Computed values

r2SCAN predicts that MoRu (P-3m1, trigonal) has an a-axis length of 2.734 angstrom, a lattice parameter c of 18.23 angstrom, a mass density of 11.09 g/cm^3 and an average nearest-neighbor distance of 2.681 angstrom.
r2SCAN predicts that Ag2NiSe2O6 (R-3m) has a net magnetic moment μ of 0.00 Bohr magnetons per atom.
In experiments on TaSiAs (P4/nmm), the highest zone-centre phonon is 420 cm⁻¹ (nanostructure, Raman). MACE-MPA-0 (machine-learned potential) predicts that TaSiAs (P4/nmm, tetragonal) (remark: without LO-TO splitting) has a highest-frequency Γ mode without LO–TO splitting of 341 cm⁻¹.
PBE0@PBE predicts that TlSbO3 (R-3, rhombohedral) has a calculated band gap Eg of 4.12 eV.
optB86b-vdW gives Re3VS5Se3 (P3m1, trigonal) a net magnetic moment μ of 0.00 Bohr magnetons per atom.
PBEsol predicts that Ag3Cu5O4 (C2, monoclinic) has a hole effective mass (harmonic mean over directions) of 0.435 m_0.
PBE predicts that SrEu3O4 (Pm-3m, cubic) (remark: doubtful) has a DOS within ~0.2 eV of EF of 0.564 states/eV per atom and a spin polarization ratio near the Fermi energy of 85.20 %.
MACE-MPA-0 (machine-learned potential) predicts that Ba6VSiO10 (I-42m, tetragonal) has a lowest optical phonon frequency at Γ (imaginary shown as negative) of -59.68 cm⁻¹.
PBE predicts that B2NP (P3m1, trigonal) has a lowest optical phonon frequency at Γ (imaginary shown as negative) of 274.5 cm⁻¹.
r2SCAN predicts that InBGaAl2P5 (R3m, rhombohedral) has a formation energy per atom of -0.36 eV per atom.
PET-OMAD-S (machine-learned potential) gives CaHf2W2S6 (P4/mmm, tetragonal) a bulk modulus of 99 GPa.
PW91 predicts that TaVS5 (I4mm, tetragonal) (under an applied pressure of 1.5 GPa) has a DOS within ~0.2 eV of EF of 0.577 states/eV per atom.
PBEsol gives Fe3Ag (Pm-3m, cubic) a C44 of 110.3 GPa, a highest spin moment of any atom of 2.540 μB, a ν_VRH of 0.344, a longitudinal wave velocity of the polycrystalline aggregate of 5.380 km/s, a transverse sound velocity vt of the polycrystalline aggregate of 2.622 km/s and a ΘD (elastic) of 376.8 K.
PBEsol gives Pd6Ge2Si (P-6, hexagonal) a mass density of 10.34 g/cm^3, an average nearest-neighbor distance of 2.477 angstrom, an a-axis length of 6.603 angstrom, a lattice parameter c of 3.454 angstrom and a mean first-shell distance ⟨R⟩ for the Pd site of 2.736 angstrom.
optB88-vdW predicts that B2NSb (P-6m2, hexagonal) has a volume of 16.2 A^3/atom.
HSE06@PBE gives GaAlSb2 (Pm) (+1.6% uniaxial strain along [010], other dimensions held) a calculated Eg^dir of 0.929 eV.